Calculated properties

| Compound | System | Theory | Lowest zone-center optical phonon frequency (negative if imaginary) [1/cm] | Mean high-frequency relative permittivity | Polarization-averaged long-wavelength refractive index | experimental value |
|---|---|---|---|---|---|---|
| antifluorite dilithium oxide | sheared by +4.5% between the [001] and [110] axes | PBEsol | 405.2 | 2.947 | 1.717 | unstrained Li2O (Fm-3m): electronic permittivity = 2.68 (infrared reflectivity), refractive index = 1.64 (at 590 nm) |